[DFT-r2SCAN] Pb₃Sn₂Se₂Te₃ in C2/m: directionally averaged hole effective mass (harmonic mean) = 0.091 m_e
[DFT-r2SCAN] Ag₂TeS₂Se in Cmc2₁, Sb replacing Se (SbSe), 1/4 substitution: cell length a = 11.20 angstrom, b-axis lattice constant = 8.522 angstrom, unit-cell edge length c = 6.672 angstrom, average of the 3 shortest interatomic distances from the doping site = 2.768 angstrom, change in cell volume per atom = -1.592 %
[DFT-r2SCAN] Sr₂Ag₂In in P4/mbm, (100) surface, 8.1 Å thick film: surface energy per unit area = 0.65 J m-2
[r2SCAN+SOC] IrRh in Pmmn, neutral Ir on the Rh site (IrRh), 32-atom supercell, Ir-rich conditions (remark: doubtful: it includes the strain energy of another functional's geometry): ΔE_f = -0.04 eV
[optB88-vdW] LaRh4Ge2 in P42/mnm, neutral Rh vacancy, 28-atom cell: mean density of states in a window of roughly ±0.4 eV centred on E_F = 0.736 states/eV per atom
[DFT-PBEsol] Ag₂Au₆Ga₂Sb in Cm: mean density of states in a window of roughly ±0.4 eV centred on E_F = 0.308 states/eV per atom
[r2SCAN+rVV10] SnGe₁₃ in P1, neutral Ge-site vacancy (VGe) (site 2 of 13), 28-atom supercell, Sn-rich conditions: ΔE_f = 2.75 eV
[DFT-r2SCAN] cubic BaZrO₃: mean atomic volume = 14.9 Å3/atom [expt.: volume 14.73 Å³/atom (diffraction)]